First-principles data

| compound | symmetry | experiment | method | formation energy [eV atom⁻¹] |
|---|---|---|---|---|
| Cs$_2$Pd$_2$Cd | R-3m, no. 166 | - | r2SCAN+rVV10 | -0.18 |
| KSCN | Pbcm, no. 57 | formation enthalpy = -203.4 kJ/mol (298 K) | HSE06 | -0.43 |
| Mg$_2$Pd$_5$Cu | P4/mmm, no. 123 | - | r²SCAN | -0.46 |
| Sc$_3$CuO | Pm-3m, no. 221 | - | r2SCAN+rVV10 | -1.40 |
| Mg$_4$Ag$_3$Sn | R-3m, no. 166 | - | r²SCAN | -0.17 |
| MoMnAs$_2$ | P2$_1$/m, no. 11 | - | r²SCAN | -0.37 |
| LiNb15N16 | Fmm2 | - | r²SCAN | -1.29 |
| Sc$_5$N$_4$ | C2/m, no. 12 | - | PBEsol | -1.88 |
| GdMn$_3$V$_4$O$_{12}$ | Im-3, no. 204 | - | r2SCAN+rVV10 | -2.68 |
| HfTiO4 | P21212 | HfTiO4 (orthorhombic alpha-PbO2 type, disordered, Pbcn): formation enthalpy = -2034 kJ/mol (powder, 298 K, oxide-melt solution calorimetry with tabulated oxide enthalpies) | HSE06 | -3.37 |
| CdGaSnSb$_3$ | Imm2, no. 44 | - | r2SCAN+rVV10 | -0.06 |
| La$_3$PdSb$_2$ | Pnma, no. 62 | - | r²SCAN | -1.21 |